Simulation summary

CaTa4O11 in P6_322 by r²SCANh => cell volume per atom 12.8 Å3/atom; vs experimental value: volume 12.84 Å³/atom (diffraction)
MgZr5Ru6 in Immm by r²SCAN => shear modulus G 87 GPa, Young's modulus of elasticity 227 GPa
defect chalcopyrite HgIn2Te4 by HSE06 => electron density-of-states effective mass (HSE06) 0.11 mₑ, Nv*K* (electrons, HSE06) 0.9, minimum eigenvalue of the electron effective mass tensor at the HSE06 level 0.10 mₑ, effective mass m* of electrons along the axis of largest mass from the HSE06 hybrid functional 0.15 mₑ, smallest HSE06 direct gap between the first and second conduction bands near the band edge 0.75 eV, assured electron complexity factor (HSE06) 0.9
SrIn2O4 (strontium indium oxide) in P6_3 by r²SCANh (remark: without LO-TO splitting) => highest phonon wavenumber at q = 0 (without LO–TO splitting) 770 cm^-1
RbAu4Sn4 in P42/nmc by r²SCAN+rVV10 => net spin moment 0.00 Bohr magnetons per atom
Lu2TeO6 in P42/mnm by AMSET without the carriers' screening of phonons (r²SCAN's bands fitted to HSE06's, with spin-orbit coupling) => n-type carrier mobility at 900 K computed with AMSET 3 cm2/V·s, n-type PF_max at 900 K calculated with AMSET 2.4 μW/(cm K²), thermoelectric power from AMSET for 10¹⁹ electrons/cm³ at 900 K -397 μV K⁻¹, ZT at optimal n-type doping (T = 900 K, assumed κL) 0.17, electron mobility μe at 900 K along the second-highest-mobility axis (AMSET) 3 cm2/V·s, inverse electron lifetime due to polar phonons in the impurity-free crystal at 900 K 596.9 per ps
Mg2RuSi in P6_3/mmc, spin-orbit: if heavy by phonons alone in r²SCAN, at 300 K => ρph(300 K) from r2SCAN with any SOC correction 38.74 μΩ·cm, r2SCAN electron mean free path at room temperature, including any spin-orbit correction 3.2 nm
Ba2Pb3O8 in C2/m by r²SCAN => ρ_calc 7.37 g/cm3, energy relative to the most stable decomposition products 2 meV per atom, E_coh 4.40 eV atom⁻¹